Simulation summary

In3AlSb4 in Pm / LAK (remark: doubtful: the gap is so narrow that the bands may be inverted) / hole mass (harmonic mean over directions): 0.056 m_e
niobium arsenide (NbAs) in I41md, no. 109, biaxial ε∥ = -1%, (001) plane / WC / calculated band gap: 0.00 eV; vs measured: unstrained NbAs (I41md): band gap = 0 eV (metallic, no gap)
Mg3Zn3SSe5 in Cm, +1.5% biaxial strain in the (001) plane / DFT-PBE / volume: 25.1 Å³ per atom
MnRhAs in P-62m, no. 189 / DFT-r2SCAN / lattice constant a: 6.506 Å / lattice constant c: 3.697 Å / density: 8.555 g/cm³ / mean distance to the nearest neighbour: 2.533 Å; vs measured: a = 6.482, c = 3.714 Å (diffraction)
indium monotelluride (InTe) in C2/m, no. 12 / r2SCAN+D3(BJ) (remark: doubtful: it includes the strain energy of another functional's geometry) / energy relative to the P-6m2 structure: 44.05 meV/atom
Mo3Ru6Co in P3m1, -2.25% biaxial strain in the (0001) plane / DFT-PBEsol / magnetic moment: 0.13 μB per atom
CdHgSTe in R3m, no. 160 / MACE-MPA-0 (machine-learned potential) / bulk modulus: 38 GPa
RbLiTa2O6 in Fm-3m, no. 225, pressurized to 2.5 GPa / DFT-PBEsol / lattice constant a: 7.933 Å / density: 7.321 g/cm³ / mean distance to the nearest neighbour: 2.148 Å / shortest distance from Li to its first shell of neighbours: 2.805 Å / longest distance from Li to its first shell of neighbours: 2.805 Å / change in volume: -1.176 %
Pb3ZrTi2O9 in Cmm2, no. 35 / HSEsol / calculated smallest direct gap: 4.259 eV
body-centered cubic molybdenum / DFT (LDA) / elastic constant C44: 105.2 GPa / Poisson's ratio (Hill average): 0.313 / longitudinal speed of sound in a polycrystal: 6.604 km/s / transverse speed of sound in a polycrystal: 3.448 km/s / elastic Debye temperature: 464.4 K; vs measured: C44 = 109.2 GPa (bcc, 298 K), Poisson's ratio = 0.32, longitudinal speed of sound = 6300 m/s (typical value), transverse speed of sound = 3.487 km/s (298 K, quasi-isotropic), Debye temperature = 460 K (calorimetric, low-temperature specific heat)
InGaAsSb in Pmm2 / DFT-PBEsol / formation energy: -0.14 eV per atom
CdMnCl4, 2D sheet, +2% in-plane uniaxial strain perpendicular to the shortest lattice vector / DFT-PBEsol / electron effective mass: 0.94 electron masses